Crystal; Space group; System; Theory; Remark; Result; measured
hexagonal Ca3Ag3BiP2; P-6; -; WC; doubtful: it includes the strain energy of another functional's geometry; enthalpy of formation -0.70 eV/atom; -
CaFeGe2; Cmcm; -; DFT (r2SCAN); -; V/N 19.4 Å^3/atom; -
rhombohedral Nb3Ru2Mo2; R-3m; -; r²SCAN+SOC; -; N(E) within ~0.2 eV of E_F 0.869 states/eV per atom; -
tetragonal Cu2AuIn; P4/mmm; -; PET-OMat-S (machine-learned potential); -; "C44 48.71 GPa; ν (Hill average) 0.375; isotropic aggregate V_P 3.583 km/s; v_t (polycrystal) 1.603 km/s; Debye characteristic temperature from elastic data 214.5 K"; -
rhombohedral AgCO3; R-3c; -; CHGNet 0.3.0 (machine-learned potential); -; V/N 12.1 Å^3/atom; -
LiLuO2; I41/amd; +0.75% biaxial strain in the (110) plane; hybrid DFT (HSE06); -; "lattice parameter a 4.366 Å; c-axis lattice parameter 10.24 Å; mass density 7.278 g/cc; average nearest-neighbor distance ⟨d_NN⟩ 2.202 Å; shortest bond length from Lu to its first coordination sphere 2.202 Å; first-shell Lu bond distance (max.) 2.270 Å"; unstrained LiLuO2 (tetragonal, α-LiFeO2 type, I41/amd): a = 4.37, c = 9.95 Å (X-ray diffraction)
HgHfN2; P3m1; -; DFT (PBEsol); -; V/N 13.8 Å^3/atom; -
monoclinic PtAgBr6; C2/m; -; r²SCAN+D3(BJ); -; V/N 28.9 Å^3/atom; -
triclinic C12H10CuN12; P-1; -; AK13; -; magnetization M 0.03 μB/atom; -
MgCu2SiS4; I-42m; -; DFT (PBEsol); -; "reciprocal of the direction-averaged inverse hole effective mass 0.622 m₀; modulus of rigidity (Hill average) 29.99 GPa; isotropic Young's modulus in the Voigt–Reuss–Hill (VRH) scheme 80.40 GPa; C11 113.7 GPa; C12 76.60 GPa"; -
monoclinic C4H4S2; P21; -; r²SCAN+D3(BJ)-ATM; -; enthalpy of formation 0.18 eV/atom; -
Mg4Au3Al; R-3m; -; MS-PBEl; -; enthalpy of formation -0.51 eV/atom; -
Cs2K2ZrSe4; C222; -; GAM; -; V/N 51.4 Å^3/atom; -
monoclinic Sn2H4O2SSe; Pc; -; r²SCAN+rVV10; -; electron effective mass 0.85 m₀; -
rhombohedral Ag2Au5; R-3m; -; DFT (PBEsol); -; "mass density 16.87 g/cc; average nearest-neighbor distance ⟨d_NN⟩ 2.867 Å; lattice parameter a 2.882 Å; c-axis lattice parameter 49.30 Å; average Au-site bond length (12 nearest neighbors) 2.882 Å"; -
Pb2MgNSb; P4/mmm; -; SCAN; -; N(E) within ~0.2 eV of E_F 0.344 states/eV per atom; -
1T-platinum disulphide; P-3m1; (10-10) plane strained biaxially by +1%; rVV10; -; V/N 19.2 Å^3/atom; unstrained PtS2 (P-3m1): volume = 18.26 Å³/atom (diffraction)
Na2Li4Ac2BiSb3; Cm; -; PET-MAD-S 1.6 (machine-learned potential); -; V/N 26.2 Å^3/atom; -
monoclinic RuPN; P21/c; -; DFT (r2SCAN); -; V/N 11.6 Å^3/atom; -
TiTa2VC3; R3m; -; AM05; -; N(E) within ~0.2 eV of E_F 0.630 states/eV per atom; -
triclinic AlAsSSe3; P1; -; hybrid DFT (HSE06); -; "mass density 3.719 g/cc; average nearest-neighbor distance ⟨d_NN⟩ 2.273 Å; lattice parameter a 5.912 Å; lattice parameter b 6.019 Å; c-axis lattice parameter 6.226 Å; average As-site bond length (4 nearest neighbors) 2.295 Å"; -
trigonal Nb2MoSe4Te2; P3m1; uniaxial [1-100] strain of -1.5%, laterally clamped; rev-vdW-DF2; -; "N(E) within ~0.2 eV of E_F 0.799 states/eV per atom; strain energy 2.416 meV per atom; uniaxial stress σ (positive in tension) -1.893 GPa"; -
A15 Cr3Pt; Pm-3n; -; r²SCAN+rVV10; doubtful: a missing or small moment may come from starting with too little spin, or none; V/N 12.4 Å^3/atom; volume = 13.03 Å³/atom (diffraction)
hexagonal TaC (tantalum(IV) carbide); P63/mmc; -; DFT (r2SCAN); -; "mass density 12.24 g/cc; average nearest-neighbor distance ⟨d_NN⟩ 2.141 Å; lattice parameter a 3.708 Å; c-axis lattice parameter 4.397 Å; average C-site bond length (4 nearest neighbors) 2.155 Å"; TaC (cubic, Fm-3m): density = 14.4 g/cm³ (theoretical)